DFT results

| formula | symmetry | measured | theory | remark | formation energy [eV per atom] |
|---|---|---|---|---|---|
| BN | P-6m2 | BN (P63/mmc): formation enthalpy -250 kJ/mol (298 K, NIST-JANAF thermochemical tables) | DFT-PBEsol | doubtful: it includes the strain energy of another functional's geometry | -1.32 |